Simulation summary

Calculations on Cs2PbZnBr6 in I4/m with PET-OMat-S+D3(BJ) (machine-learned potential) yield a minimum optical phonon frequency ω_min at the Γ point (imaginary modes negative) of 12.32 1/cm.
With SevenNet-0 (machine-learned potential), we obtain for SnGe6Pb in P3m1 (+2.25% biaxial strain in the (0001) plane) a cell volume per atom of 28 Å³ per atom.
With PET-MAD-S 1.6 (machine-learned potential), we obtain for ordered Si0.5Ge0.5 in Pmma (-1.6% uniaxial strain along [001]) a minimum optical phonon frequency ω_min at the Γ point (imaginary modes negative) of 109.2 1/cm.
Calculations on CSi3 in P-4m2 with DFT-LDA yield a minimum optical phonon frequency ω_min at the Γ point (imaginary modes negative) of 191.6 1/cm.
Calculations on Rb3Cr5O9 in P31m with PBE+U yield a cell volume per atom of 25 Å³ per atom.
With GGA-PBEsol, we obtain for antiperovskite Na3OCl (+2% biaxial strain in the (111) plane) (remark: without LO-TO splitting) a highest phonon wavenumber at q = 0 (without LO–TO splitting) of 390 1/cm.
With r2SCAN meta-GGA, we obtain for Mg2ZnO3 in P-3m1 a cell volume per atom of 9 Å³ per atom.
Calculations on a two-dimensional crystal of WSe2 with GGA-PBE yield an E_vac − E_VBM of 5.1 eV.
Calculations on tetrataenite (FeNi) (-1% uniaxial strain along [110]) with GGA-PBEsol yield a minimum optical phonon frequency ω_min at the Γ point (imaginary modes negative) of 210.3 1/cm.
Calculations on HgGa5 in P-6m2 with DFT-LDA (remark: doubtful: it includes the strain energy of another functional's geometry) yield an E_f of 0.1 eV/atom.
Calculations on ScHf3 in P63/mmc (-1.6% uniaxial strain along [0001]) with GGA-PBE yield a calculated electronic band gap of 0.0 eV.
Calculations on Ta4BC in P4/mcc with optB88-vdW (remark: doubtful: it includes the strain energy of another functional's geometry) yield an E_f of -0.4 eV/atom.
Calculations on MnTe in Fm-3m (spins ferromagnetic) with HSE06 hybrid DFT yield a calculated electronic band gap of 0.0 eV. Experiment gives MnTe (NiAs type, P63/mmc) a band gap of 1.27 eV.
With PBE+U, we obtain for Cu3CrF7 in C2/c a lattice constant a of 11.47 Å, a lattice constant b of 7.804 Å, a unit cell dimension c of 7.789 Å and an angle β between the conventional lattice vectors a and c of 117.8 deg.
With GGA-PBE, we obtain for Sr2HfRuO6 in C2/m (-2% biaxial strain in the (001) plane) a magnetic moment per atom of 0.2 Bohr magnetons per atom.
Calculations on WHf3Se5Te3 in P3m1 with GGA-PBE (remark: doubtful: it includes the strain energy of another functional's geometry) yield an E_f of -0.8 eV/atom.
With HSE06 hybrid DFT, we obtain for SrMg2Bi2 in P-3m1 a calculated minimum direct band gap of 1.046 eV.
With SevenNet-0 (machine-learned potential), we obtain for BiGaO3 in I4/mcm a minimum optical phonon frequency ω_min at the Γ point (imaginary modes negative) of -197.1 1/cm.
Calculations on C3Si5 in P3m1 with PET-MAD-S 1.6 (machine-learned potential) yield a cell volume per atom of 12 Å³ per atom.
With GGA-PBEsol, we obtain for wurtzite GaP (on the lattice of AlP) a C33 of 180.3 GPa and a C44 of 42.33 GPa.
With PET-OMat-S+D3(BJ) (machine-learned potential), we obtain for MoSeTe in R3m a minimum optical phonon frequency ω_min at the Γ point (imaginary modes negative) of 142.1 1/cm.
With PET-MAD-S 1.6 (machine-learned potential), we obtain for ordered W0.5Mo0.5O3 in Imma a minimum optical phonon frequency ω_min at the Γ point (imaginary modes negative) of -229.3 1/cm.
Calculations on Ru2Au2CdGe in P-6m2 with GGA-PBE yield a cell volume per atom of 16 Å³ per atom.
Calculations on MnWO4 in P2/c (spins ferromagnetic) with GGA-PBEsol yield an E_f of -2.0 eV/atom. In experiments on MnWO4 (P2/c), the formation enthalpy is -1305 kJ/mol, or -2.255 eV/atom (powder, 298.15 K).
Calculations on TiFeO2F2 in C2/c with PBE+U yield a cell volume per atom of 12 Å³ per atom.
Calculations on ordered Ta0.5Nb0.5WO4 in Cmm2 (-2% biaxial strain in the (010) plane) with r2SCAN meta-GGA yield a distance from oxygen to the furthest atom in its first coordination sphere of 2.085 Å and a strain component in the direction normal to (010) of 0.787 %.
With DFT-LDA, we obtain for a two-dimensional crystal of NbS2 a density of states N(E) averaged over approximately EF ± 0.2 eV of 0.845 states/eV per atom.
With r2SCAN meta-GGA, we obtain for TaW2 in I4/mmm a cell volume per atom of 17 Å³ per atom.
With r²SCAN+rVV10, we obtain for MoB2 in P63/mmc a cell volume per atom of 9 Å³ per atom. Experimentally, MoB2 (P6/mmm) has a volume of 8.14 Å³/atom (diffraction).
Calculations on C40 CrSi2 in P6222 with GGA-PBEsol yield a cell volume per atom of 12 Å³ per atom. In the lab, it shows a volume of 12.02 Å³/atom (diffraction).
Calculations on InAlSe3 in P63/mmc with PBE+D3(BJ) (remark: without LO-TO splitting) yield a highest phonon wavenumber at q = 0 (without LO–TO splitting) of 356 1/cm.
Calculations on Ti2Nb2CN3 in Pmmm (-1% uniaxial strain along [010]) with PET-OMAD-S (machine-learned potential) yield a strain energy Es of 1.848 meV per atom and an axial stress under uniaxial loading (tensile positive) of -5.928 GPa.